Computed values

revPBE+D3 predicts that EuZn2P2 [No. 164] has a net moment of 1.4 μB per atom. When it is measured, the saturation moment per atom is 1.36 μB (trigonal CaAl2Si2-type, single crystal, 2 K, SQUID magnetisation isotherm).
optB86b-vdW predicts that SnP2S6 [No. 146] has a theoretical band gap of 1.1 eV. As measured, it has a band gap of 2.3 eV (layered rhombohedral R3, single crystal, UV-Vis-NIR transmission).
revTPSS predicts that orthorhombic Mo2C has a volume of 12 Å³ per atom.
HSE06 with spin-orbit coupling gives InPS4 [No. 82] (on the r2SCAN structure) a theoretical least direct gap of 3.62 eV. Measurements on it find a band gap of 3.44 eV.
revPBE predicts that orthorhombic BaI2 has a theoretical band gap of 3.8 eV.
PBEsol gives Mn3Sn [No. 194] an energy of formation of 0.2 eV per atom.
r²SCAN+rVV10 gives TiS3 [No. 11] a volume of 19 Å³ per atom. Experimentally, it has a volume of 18.12 Å³/atom (293 K, diffraction).
PET-OMat (a learned potential that was trained on PBE), at its own relaxed structure and not DFT's predicts that ScAu2 [I4/mmm] has a volume of 19 Å³ per atom.
r²SCANh gives magnetoplumbite (PbFe12O19) a volume of 11 Å³ per atom. In experiments on it, the volume is 10.44 Å³/atom (diffraction).
evGW0 predicts that cubic perovskite CsCaCl3 (on the r2SCAN+rVV10 structure) has a theoretical least direct gap of 9.09 eV.
PBE0 gives rock-salt CsF [Fm-3m] (on the r2SCAN structure) a theoretical least direct gap of 8.30 eV.
PBE+D3 gives PbCu2O2 [No. 15] a volume of 15 Å³ per atom. When it is measured, the volume is 15.08 Å³/atom (diffraction).